Formula; Symmetry; System; Method; Result; experiment
Ag6MnNi2O6; C2/c, #15; -; r²SCAN; largest single-site spin moment (m_max) 4.420 μB; -
EuCdZnP2; P3m1, #156; biaxial ε∥ = -1.5%, (11-20) plane; PBEsol; "largest single-site spin moment (m_max) 6.546 μB; total energy per atom referenced to zero strain 4.029 meV/atom; average of the two in-plane principal stresses (tension taken as positive) -2.043 GPa"; -
Mn2PI; Cm, #8; -; r²SCAN; largest single-site spin moment (m_max) 4.013 μB; -
ZrCoSb; F-43m, #216; lattice fixed to that of ZrCoBi; PBE; largest single-site spin moment (m_max) 0.000 μB; -
Mn5Ir7B3; P2/m, #10; -; PBE; largest single-site spin moment (m_max) 3.600 μB; -
Li2MnO2F; Cc, #9; biaxial ε∥ = -1%, (001) plane; r²SCAN; largest single-site spin moment (m_max) 3.327 μB; -
TiVO3; R-3, #148; biaxial ε∥ = +1%, (11-20) plane; PBE; "largest single-site spin moment (m_max) 1.579 μB; total energy per atom referenced to zero strain 1.766 meV/atom; average of the two in-plane principal stresses (tension taken as positive) 2.821 GPa"; -
CePtSn; Pnma, #62; -; PBEsol; largest single-site spin moment (m_max) 0.261 μB; ordered moment 0.84 μB (for Ce, the root mean square of a modulated moment, at 2 K, by neutron diffraction, on a single crystal)